SevenNet-0 (machine-learned potential) gives Ag₂AlCu₂ (I4mm, #107) (-2.4% biaxial strain parallel to (001)) a V/N of 15 Å3/atom.

DFT-LDA predicts that 1T-HfS2 (P-3m1) has a V/N of 21 Å3/atom.

PBE+D3(BJ) gives CdCl2-type Br₂Cd (R3̄m, #166) a V/N of 29 Å3/atom.

optB88-vdW gives STeTi (P3̄m1, #164) a V/N of 24 Å3/atom.

PET-OMAD-S+D3(BJ) (machine-learned potential) gives BeF2 (Ibam) a V/N of 11 Å3/atom. Experiment gives BeF2 (P6222) a volume of 12.43 Å³/atom (diffraction).

CHGNet 0.3.0 (machine-learned potential) gives CuGdSb₂ (P4/nmm, #129) (-0.5% biaxial strain parallel to (100)) a V/N of 23 Å3/atom.

PET-OMat-S (machine-learned potential) predicts that perovskite BaZrS3 (Pnma) (-4.5% biaxial strain in the (010) plane) has a V/N of 24 Å3/atom.

DFT (PBEsol) predicts that Ni2GeO4 (Fd-3m) (no spin) has a V/N of 10 Å3/atom.

revPBE predicts that NaNbS₂ (P6₃/mmc, #194) (+3% biaxial strain parallel to (101̄0)) has a V/N of 19 Å3/atom. In experiments on unstrained NaNbS2 (P63/mmc), the volume is 17.81 Å³/atom (diffraction).

DFT (PBEsol) gives MoN₂Nb (P6̄m2, #187) a V/N of 10 Å3/atom.

PET-OMat-S (machine-learned potential) gives Al₂AsIn₂P₃ (Amm2, #38) a V/N of 24 Å3/atom.

DFT (PBEsol) gives Fe₂LiMn₃O₈ (R3m, #160) (at a pressure of 1.5 GPa) a V/N of 9 Å3/atom.

PET-OMAD-S (machine-learned potential) predicts that InN₃Y₂ (P3̄m1, #164) (-2% [0001] uniaxial strain) has a V/N of 14 Å3/atom.

rev-vdW-DF2 predicts that Ga2InB3N6 (R3) (at 3 GPa) has a V/N of 11 Å3/atom.

DFT (PBE) gives β-tridymite SiO2 (P63/mmc) a V/N of 17 Å3/atom. When it is measured, the volume is 15.23 Å³/atom (diffraction).

PET-OMAD-S+D3(BJ) (machine-learned potential) predicts that Ga₄In₄SSe₇ (P3m1, #156) (at a pressure of 2 GPa) has a V/N of 24 Å3/atom.